Computed values

Crystal	Space group	System	observed	Theory	Remark	Result
Ta3Nb4	I4/mmm	(110) surface, 4.6 Å film	-	r2SCAN	-	mean nearest-neighbour distance 2.684 angstrom; distance between the top and bottom atomic planes of the slab 2.317 angstrom; shortest interatomic distance 2.680 angstrom
tetragonal BaSr2AlO (barium strontium aluminum oxide)	P4/mmm	-	-	HSE06	-	DOS near E_F (about ±0.4 eV) 0.591 states/eV per atom; highest phonon frequency at q = 0 for the cell used in the calculation 213.6 cm-1
monoclinic Sc8P3S4	C2/m	neutral Vac(Sc) (next to 1 P and 4 S), supercell size: 30 atoms, reference: pure elements	-	r2SCAN	-	formation energy E_f 2.04 eV
trigonal SrCa2N2 (strontium calcium nitride)	P-3m1	(11-20) surface plane, 11.8 Å slab	-	mBEEF	-	valence band maximum below the vacuum level 2.93 eV
orthorhombic Ca2Sb2O7	Imma	-	optical gap = 4.5 eV (from a Tauc plot, at an unstated temperature, by diffuse reflectance, on a powder)	HSE06	-	theoretical band gap 3.73 eV
tetragonal HfWO4 (hafnium tungsten oxide)	I41md	-	-	PBEsol	-	DOS near E_F (about ±0.4 eV) 0.374 states/eV per atom
monoclinic CaY2HfAs4 (calcium yttrium hafnium arsenide)	P2/m	Hf-site vanadium, 1-in-4 replacement	-	r2SCAN	-	ΔE_sub 2.48 eV
Rb2NiH4	I4/mmm	(100) surface, 14.6 Å film	-	r2SCAN	-	conduction band minimum below the vacuum level 1.85 eV
SrAuAs	P63/mmc	(11-20) surface, 4.5 Å film	-	LDA	doubtful: it includes the strain energy of another functional's geometry	surface energy per unit area 1.06 J/m2
RhTeBr	R3m	-	-	r²SCAN+rVV10	-	bulk modulus K 34 GPa
orthorhombic Al2SiO5	Pnnm	Bi(Si), 1-in-4 replacement	undoped Al2SiO5 (andalusite, Pnnm): band gap = 9.2 eV (300 K, normal-incidence specular reflectance)	HSE06	-	theoretical largest E_g near the Fermi energy 2.830 eV; theoretical HOMO-LUMO gap 1.192 eV; net μ_spin per cell 1 μ_B; maximum site-projected spin moment 0.211 μ_B
Hf2VTe6	C2/m	sheet, 2 layers	-	r2SCAN	-	spin polarization P close to the Fermi level 53.21 %; maximum site-projected spin moment 1.925 μ_B
tetragonal La-Pd-Ga-Al compound LaPdGa2Al4	P4/mmm	-	-	LDA	-	DOS near E_F (about ±0.4 eV) 0.250 states/eV per atom
monoclinic Co-Rh-Pt-Al compound CoRh3Pt2Al8	Cm	-	-	r²SCAN+rVV10	-	volume per atom 14.4 A^3/atom
orthorhombic Nb-Ru compound Nb3Ru	Immm	-	-	optPBE-vdW	-	DOS near E_F (about ±0.2 eV) 0.637 states/eV per atom; Fermi-surface average of v_F 5.259 10⁵ m/s
monoclinic Mn2TiSe4 (manganese titanium selenide)	Cm	(010) surface plane, 7.0 Å slab	-	HSE06	doubtful: it includes the strain energy of another functional's geometry	surface energy per unit area 0.24 J/m2